First-principles data

- beta-Ga2O3 (C2/m, no. 12): SevenNet-0+D3(BJ) (machine-learned potential) volume per atom 11 Å^3/atom [observed: volume = 10.44 Å³/atom (273 K, diffraction)]
- Ba2O4Ti (I4/mmm, no. 139): PET-MAD-S 1.6 (machine-learned potential) compression modulus 111 GPa
- Al2As7Sc5 (C2/m, no. 12): DFT-r2SCAN density 4.753 g cm⁻³, average nearest-neighbor distance 2.656 Å, length of lattice vector a 12.18 Å, b-axis lattice constant 5.439 Å, cell parameter along the c axis 8.542 Å, conventional-cell β 97.52 degrees
- CIn2O (P3m1, no. 156): LAK (remark: doubtful: it includes the strain energy of another functional's geometry) ΔHf -0.3 eV per atom